Computed values

Compound & Symmetry & System & Functional & Remark & Result & expt. \\
\hline
palladium arsenide Pd$_{5}$As & C2/m & - & r²SCAN & - & incompressibility 166 GPa & - \\
mercury tin sulfide HgSn$_{7}$S$_{8}$ & Pmc2$_{1}$ & (110) face & r²SCAN+rVV10 & - & surface energy 0.43 J/m^2 & - \\
Ga$_{20}$Nb$_{4}$SiO$_{40}$ & C2/m & - & r²SCAN & - & net spin moment 0.00 μB per atom & - \\
barium molybdenum oxide Ba$_{29}$MoO$_{32}$ & Cmmm & - & r²SCAN & - & formation energy per atom -2.69 eV per atom & - \\
TiSi (titanium monosilicide) & Cmcm & - & r²SCAN & - & rigidity modulus 99 GPa; Young modulus 244 GPa & TiSi (Pnma): Young's modulus = 264 GPa (polycrystal, nanoindentation at 50 mN) \\
RbReO3 & Cmmm & - & r²SCANh & - & atomic volume 13.4 A^3/atom & - \\
bismuth cadmium iodide Bi$_{2}$Cd$_{3}$I$_{12}$ & P$\bar{3}$1m & substitutional thallium impurity at the cadmium site & r²SCAN+rVV10, against HSE06's band edges & - & acceptor ionization energy 1.43 eV; depth of the defect's deepest level from the nearer band edge 1.43 eV; defect luminescence band maximum 1.23 eV; classical energy barrier to non-radiative capture at the defect 0.93 eV & - \\
Ac$_{2}$MgGeO$_{6}$ & Cmc2$_{1}$ & (110) face & r²SCAN & - & valence band maximum below the vacuum level 5.42 eV & - \\
Ba3AlN3 & P21/c & (100) surface & r²SCAN & - & surface energy 0.29 J/m^2 & - \\
K2La5In2Te6 & P63mc & - & r²SCAN+rVV10 & - & rigidity modulus 22 GPa; Young modulus 56 GPa & - \\
W2Mo2C3 & Pmn21 & (110) surface & r²SCAN & - & vacuum work function 4.12 eV & - \\
CuS$_{4}$O$_{13}$ & C2/c & - & r²SCAN+U+rVV10 & the magnetic order is undecided & largest atomic magnetic moment 0.79 μB; saturation magnetization 0.05 T; magnetic energy difference ΔE = E$_{other}$ − E$_{FM}$ (lowest-energy other order) 0.0 meV per magnetic atom & - \\